DFT results

[TASK] CeAu2Mg (space group Fm-3m, no. 225): net magnetic moment = 0.26 μB per atom
[DFT (LDA)] CrFe2Rh (space group I4/mmm, no. 139) (remark: doubtful): density of states within about 0.2 eV of the Fermi level = 1.353 states/eV per atom, mean Fermi velocity = 2.584 10⁵ m/s, spin polarisation near the Fermi level = -8.24 %, largest spin moment on one atom = 1.276 μB
[mBEEF] ScRhAu2 (space group P4/mmm, no. 123): volume = 16.2 Å³ per atom
[HISS] TiOs2Ge (space group Fm-3m): lowest optical phonon at the zone centre (negative if imaginary) = 203.2 cm⁻¹
[HISS] NbNi5 (space group Cmmm, no. 65): volume = 11.3 Å³ per atom
[DFT-r2SCAN] SnGe3Si2N8 (space group R-3m, no. 166): volume = 9.9 Å³ per atom
[MACE-MPA-0 (machine-learned potential)] YSi2Ge2 (space group P-3m1, no. 164) (remark: without LO-TO splitting): highest zone-center phonon frequency = 281 cm⁻¹
[PBEsol+DMFT] MoFe2Si (space group I4/mmm, no. 139): computed band gap = 0.00 eV
[DFT-r2SCAN] MgPb3SnTe5 (space group R3m, no. 160): density = 7.129 g/cm³, mean distance to the nearest neighbour = 3.165 Å, lattice constant a = 4.511 Å, lattice constant c = 55.61 Å, mean distance from the Te site to its 6 nearest neighbours = 3.199 Å
[DFT-HSE06] HfTa2Ge2Si4 (space group C222, no. 21) (remark: doubtful: it includes the strain energy of another functional's geometry): formation energy = -0.46 eV per atom
[DFT-PBEsol] Li2HfO3 (space group C2/m): highest zone-centre vibration of the computed cell = 649.7 cm⁻¹
[DFT-r2SCAN] LaZnSn2 (space group P4/nmm, no. 129) (remark: without LO-TO splitting): highest zone-center phonon frequency = 170 cm⁻¹
[DFT-PBEsol] ZrNiAgAl (space group P-3m1): formation energy = -0.41 eV per atom
[PET-OMAD-S (machine-learned potential)] orthorhombic SrH2: volume = 14.2 Å³ per atom [experiment: volume 14.93 Å³/atom (293 K, diffraction)]
[DFT-HSE06] Mo2O3 (space group R-3c, no. 167), +1.5% uniaxial strain along [11-20], other dimensions held: computed band gap = 0.00 eV
[DFT-PBEsol] TaV2CN2 (space group Cm, no. 8), on the lattice of TaNb2CN2: electron-phonon coupling constant λ = 0.550, electrons' mean free path at 300 K = 1.846 nm